LiNbIrAl (P-42m), -0.8% biaxial strain in the (100) plane | r²SCAN | lattice constant c 6.024 Å | density 9.043 g/cm³ | mean distance to the nearest neighbour 2.611 Å | shortest distance from Al to its first shell of neighbours 2.595 Å | longest distance from Al to its first shell of neighbours 3.144 Å | strain normal to the (100) plane 0.837 %
Ir₃Te₄ (R3̄m), -1.6% isotropic strain within the (112̄0) plane | r²SCAN | lattice constant c 35.90 Å | density 11.02 g/cm³ | mean distance to the nearest neighbour 2.622 Å | shortest distance from Te to its first shell of neighbours 2.659 Å | longest distance from Te to its first shell of neighbours 2.689 Å | strain normal to the (11-20) plane 1.252 %
plutonium (I4/mmm) | PBEsol | lattice constant c 4.895 Å | density 20.63 g/cm³ [observed: Pu (α, monoclinic, P21/m): density 19.81 g/cm³ (293 K)]
selenium dioxide (Pmc2₁), -1% isotropic strain within the (010) plane | HSE06+D3 (remark: doubtful: two programs disagree under rev-vdW-DF2) | lattice constant c 7.725 Å
Ag₃Sn (P6₃/mmc), +1.6% isotropic strain within the (101̄0) plane | r²SCAN | lattice constant c 4.861 Å | density 9.612 g/cm³ | mean distance to the nearest neighbour 2.949 Å | shortest distance from Sn to its first shell of neighbours 2.987 Å | longest distance from Sn to its first shell of neighbours 3.067 Å | strain normal to the (10-10) plane -1.943 % [observed: unstrained Ag3Sn (Cu3Ti type (oP8), Pmmn): density 9.93 g/cm³]
Ni₆CoSi₇ (P4/mmm), -1.5% isotropic strain within the (100) plane | r²SCAN | lattice constant c 19.47 Å | density 6.649 g/cm³ | mean distance to the nearest neighbour 2.402 Å | shortest distance from Ni to its first shell of neighbours 2.394 Å | longest distance from Ni to its first shell of neighbours 2.440 Å | strain normal to the (100) plane 2.919 %
D022 VPt3 (I4/mmm), +1.5% biaxial strain in the (100) plane | r²SCAN | lattice constant c 8.030 Å | density 17.65 g/cm³ | mean distance to the nearest neighbour 2.731 Å | shortest distance from Pt to its first shell of neighbours 2.731 Å | longest distance from Pt to its first shell of neighbours 2.818 Å | strain normal to the (100) plane -1.652 % [observed: unstrained VPt3 (I4/mmm): a = 3.861, c = 7.824 Å (diffraction)]
Ti5Te4 (I4/m), +1.6% biaxial strain in the (100) plane | r²SCAN | lattice constant c 3.817 Å | density 6.283 g/cm³ | mean distance to the nearest neighbour 2.805 Å | shortest distance from Ti to its first shell of neighbours 2.784 Å | longest distance from Ti to its first shell of neighbours 3.001 Å | strain normal to the (100) plane -1.726 % [observed: unstrained Ti5Te4 (Ti5Te4 type, I4/m): a = 10.16, c = 3.77 Å]
Mo3Te4 (R-3), +1.6% biaxial strain in the (11-20) plane | r²SCAN | lattice constant c 12.09 Å | density 7.051 g/cm³ | mean distance to the nearest neighbour 2.716 Å | shortest distance from Te to its first shell of neighbours 2.735 Å | longest distance from Te to its first shell of neighbours 2.928 Å | strain normal to the (11-20) plane -1.574 % [observed: unstrained Mo3Te4 (R-3): a = 10.179, c = 11.674 Å (293 K, diffraction)]
Y₂CoNi₄Si₃ (P4̄m2), +2% uniaxial deformation along [100] | r²SCAN | lattice constant c 9.397 Å | density 6.219 g/cm³ | mean distance to the nearest neighbour 2.449 Å | shortest distance from Y to its first shell of neighbours 3.034 Å | longest distance from Y to its first shell of neighbours 3.106 Å | mean transverse strain -0.520 %
V₂GaC MAX phase, +1.2% isotropic strain within the (101̄0) plane | r²SCAN | lattice constant c 12.94 Å | density 6.361 g/cm³ | mean distance to the nearest neighbour 2.184 Å | shortest distance from V to its first shell of neighbours 2.007 Å | longest distance from V to its first shell of neighbours 2.022 Å | strain normal to the (10-10) plane -0.669 % [observed: unstrained V2GaC (P63/mmc): a = 2.937, c = 12.875 Å (295 K, powder XRD), density 6.39 g/cm³ (theoretical density from lattice parameters)]
chalcopyrite magnesium germanium arsenide, -1.2% isotropic strain within the (100) plane | HSE06 | lattice constant c 10.97 Å | density 4.214 g/cm³ | mean distance to the nearest neighbour 2.470 Å | shortest distance from Mg to its first shell of neighbours 2.604 Å | longest distance from Mg to its first shell of neighbours 2.607 Å | strain normal to the (100) plane 1.181 %